formula & symmetry & system & functional & remark & result & measured \\
\hline
MoSeTe & R3m & isolated sheet, 3L & r2SCAN & doubtful & electron affinity χ 3.4 eV & - \\
MgZnO$_2$ & Pmn2$_1$ & (100) surface, slab thickness = 9.9 Å & PBE & - & electron affinity χ 3.6 eV & - \\
BeGePAs & R3m & neutral beryllium vacancy defect (VBe), 28-atom supercell, referenced to the pure elements & PBEsol & - & formation energy 2.2 eV & - \\
NbMo$_2$ & Fmmm & (100) surface, slab thickness = 6.4 Å & r2SCAN & doubtful: the cells may differ in a second way, such as a distortion that only some of them made, so their differences needn't come from the stated change & work function φ 3.7 eV & - \\
HfSn$_2$S$_5$Se & Cm & - & HSE06@PBE & - & theoretical smallest direct gap 1.928 eV & - \\
TiTe$_2$ (titanium ditelluride) & R3m & - & LDA & doubtful & DOS within ~0.2 eV of E$_F$ 0.600 states/eV per atom & - \\
MnFe$_3$ & Cmmm & (010) surface, slab thickness = 4.0 Å & PBE & doubtful & DOS within ~0.2 eV of E$_F$ 0.930 states/eV per atom; spin polarization ratio near the Fermi energy -23.48 %; maximum local spin moment 2.584 μB & - \\
TaP$_2$ (tantalum diphosphide) & C2/m & (100) surface, slab thickness = 3.9 Å & LDA & doubtful: it includes the strain energy of another functional's geometry & surface energy γ 2.7 J/m² & - \\
cubic cobalt monogermanide & - & iron on the cobalt site (FeCo), 1/16 substitution & PBE & - & cell length a 4.643 Å; avg. dopant–NN distance (13 neighbors) 2.660 Å; per-atom volume change ΔV/V$_0$ 0.299 % & - \\
NbSe$_2$ (niobium diselenide) & P6$_3$/mmc & isolated sheet, 1 monolayer & PBE & - & work function φ 5.5 eV & NbSe2 (P63/mmc): work function = 5.9 eV \\
Sn$_2$SiGe$_3$ & Imm2 & (100) surface, film thickness: 8.3 Å, termination: H & PBEsol & - & VBM depth below vacuum 4.4 eV & - \\
Sb$_4$S$_3$Te$_3$ & Cm & isolated sheet, 1 monolayer & revPBE+D3 & doubtful & VBM depth below vacuum 5.7 eV & - \\
zinc-blende ZnSe & F-43m & (110) surface, 8.0 Å film & HSE06 & - & VBM depth below vacuum 6.3 eV & ionisation energy = 6.82 eV ((110) face, photothreshold) \\
Sn$_4$SiGe$_5$ & Imm2 & antimony on the tin site (SbSn) (site 2 of 4), Sb doping level: 5% & r2SCAN & - & DOS within ~0.4 eV of E$_F$ 0.099 states/eV per atom & - \\
In$_2$GaAlO$_6$ & R3 & - & SevenNet-0 (machine-learned potential) & - & c$_{44}$ 57.45 GPa; Γ-point frequency of the computational cell's topmost phonon branch 626.2 cm-1; E$_{mix}$ (ref. Ga$_3$AlO$_6$ and In$_3$AlO$_6$, both R3) 12.82 meV atom⁻¹; polycrystalline Poisson's ratio ν (Hill average) 0.310; longitudinal wave speed c$_L$ in a polycrystal 6.237 km s⁻¹; speed of sound (shear waves, polycrystal) 3.272 km s⁻¹ & - \\
NiPt & R-3m & (11-20) surface, 9.4 Å film & PBE & - & DOS within ~0.2 eV of E$_F$ 1.529 states/eV per atom; spin polarization ratio near the Fermi energy -66.26 %; maximum local spin moment 0.930 μB & - \\
ZnAl$_2$ & Immm & (001) surface, slab thickness = 16.9 Å & PBE+D3 & - & DOS within ~0.2 eV of E$_F$ 0.370 states/eV per atom & - \\
L12 ScPd$_3$ & Pm-3m & neutral palladium vacancy defect (VPd), 32-atom supercell & PBE & doubtful & DOS within ~0.4 eV of E$_F$ 0.500 states/eV per atom & - \\
baddeleyite-type hafnium oxide & - & (001) surface, slab thickness = 10.5 Å & LDA & - & VBM depth below vacuum 7.4 eV & - \\
RePtS$_2$Te$_2$ & Imm2 & (110) surface, slab thickness = 15.3 Å & PBE & doubtful: it includes the strain energy of another functional's geometry & surface energy γ 0.4 J/m² & - \\
TiTaAgAl$_3$ & Amm2 & neutral aluminum vacancy defect (VAl) (site 2 of 3), 36-atom supercell & PBE & - & average displacement of first-nearest-neighbor atoms away from the defect site -0.021 Å; maximum host-atom displacement 0.091 Å & - \\
In$_2$CS & R3m & neutral carbon vacancy defect (VC), 28-atom supercell, referenced to the pure elements & SevenNet-0+D3(BJ) (machine-learned potential) & - & formation energy -1.9 eV & - \\
MnCo$_3$PtNi$_3$ & P-4m2 & - & PBEsol & - & DOS within ~0.4 eV of E$_F$ 1.320 states/eV per atom; spin polarization ratio near the Fermi energy -28.38 %; maximum local spin moment 2.693 μB & - \\
Zr$_2$Fe & I4/mcm & (101) surface, slab thickness = 4.2 Å & r2SCAN & - & surface energy γ 1.8 J/m² & - \\